Computed values

According to HSE, Ca2RuIrGaSi (Pmm2) ([010]–[100] shear strain: +6.75%) (remark: without LO-TO splitting) has an ω_max(Γ) of 371 1/cm.
In the lab, CuAlS2 (I-42d) shows a highest zone-centre phonon of 446 cm⁻¹ (single crystal, 300 K, Raman scattering). According to r²SCAN, CuAu-ordered copper aluminum disulfide (remark: without LO-TO splitting) has an ω_max(Γ) of 458 1/cm.
According to LC-ωPBE, Li2GeSSe2 (Imm2) (remark: without LO-TO splitting) has an ω_max(Γ) of 385 1/cm.
At the GGA-PBEsol level, Au2HPS4 (P1) (remark: without LO-TO splitting) shows an ω_max(Γ) of 2452 1/cm.
At the r²SCAN level, Al6P5As (P3m1) (under 0.5 GPa) (remark: without LO-TO splitting) shows an ω_max(Γ) of 487 1/cm.
When unstrained BAs (zinc blende, F-43m) is measured, the highest zone-centre phonon is 698 cm⁻¹ (single crystal, 294 K, Raman spectroscopy). According to r²SCAN, cubic boron arsenide (+2% equibiaxial strain in (110)) (remark: without LO-TO splitting) has an ω_max(Γ) of 688 1/cm.
At the PET-OMAD-S (machine-learned potential) level, BeAg2PbTe4 (I-42m) (remark: without LO-TO splitting) shows an ω_max(Γ) of 470 1/cm.
According to PET-OMAD-S (machine-learned potential), HfTiGaC (P-3m1) (remark: without LO-TO splitting) has an ω_max(Γ) of 636 1/cm.